| compound | space group | case | functional | remark | result | experiment |
|---|---|---|---|---|---|---|
| orthorhombic MgSc2V2Cd | Cmmm, orthorhombic | - | PBEsol | - | volume 18.6 A^3/atom | - |
| hexagonal MoSSe | P-6m2, hexagonal | shear strain of +4.5% between the [11-20] and [1-100] directions | PBE+D3(BJ) | - | lowest zone-center optical phonon frequency (negative if imaginary) 31.94 1/cm | - |
| beta-Si3N4 | P6_3/m, hexagonal | +2% (10-10) biaxial strain, out-of-plane dimension fixed | PW91 | - | hole conductivity effective mass (directional harmonic mean) 0.999 m_e | - |
| Ti3VO8 | C2/m | - | LAK | doubtful: it includes the strain energy of another functional's geometry | E_form -3.23 eV per atom | - |
| Zr2PtNi | Amm2 | - | PBE | - | density of states N(E) averaged over approximately EF ± 0.2 eV 0.605 states/eV per atom; mean magnitude of the group velocity on the Fermi surface 3.474 10⁵ m/s | - |
| orthorhombic ZnSiN2 | Pna2_1, orthorhombic | +3% [010] uniaxial strain | PET-OMAD-S (machine-learned potential) | - | total energy per atom referenced to zero strain 7.943 meV per atom; uniaxial stress (+ tensile, − compressive) 8.038 GPa | - |
| TaHf2NbGe4 | Pmmm | - | r2SCAN | - | E_form -0.29 eV per atom | - |
| monoclinic CsCdI2Br | C2, monoclinic | - | LDA | - | computed band gap 1.18 eV | - |
| rhombohedral ordered Ba0.5Sr0.5O | R-3m, rhombohedral | ε_biax = -1.5% in the (0001) plane | PBEsol+D3(BJ) | - | static dielectric constant κ 30.5 | - |
| trigonal SnSSe | P3m1, trigonal | using the GeSSe cell parameters | rev-vdW-DF2 | - | computed minimum direct energy gap 1.250 eV | - |
| cubic Mn3GaN | Pm-3m, cubic | - | PBEsol | - | net magnetic moment μ 0.58 μB per atom | - |
| GeSb2SeTe3 | - | freestanding sheet, +3% in-plane biaxial strain | PET-MAD-S 1.6 (machine-learned potential) | - | total energy per atom referenced to zero strain 10.52 meV per atom; average in-plane stress (tensile positive) 2.539 N/m | - |
| cubic SrRuO3 | Pm-3m | - | LDA | doubtful | density of states N(E) averaged over approximately EF ± 0.2 eV 0.835 states/eV per atom | - |
| trigonal SrZn2Sb2 | P-3m1, trigonal | 2 GPa | PBEsol | - | volume 25.3 A^3/atom | SrZn2Sb2 (P-3m1) at ambient pressure: volume = 27.06 Å³/atom (diffraction) |
| rhombohedral Na2PtO6 | R-3, rhombohedral | 1.5 GPa | PBE | - | a 6.043 Å; c lattice constant 9.887 Å; volumetric mass density 5.371 g/cm³; average nearest-neighbor distance 1.731 Å; shortest center-to-vertex distance in the Pt coordination polyhedron 2.028 Å; longest Pt bond length in the first coordination shell 2.028 Å | - |
| orthorhombic InSb | Cmcm, orthorhombic | - | PBEsol | - | volume 27.0 A^3/atom | InSb (F-43m): volume = 33.98 Å³/atom (diffraction) |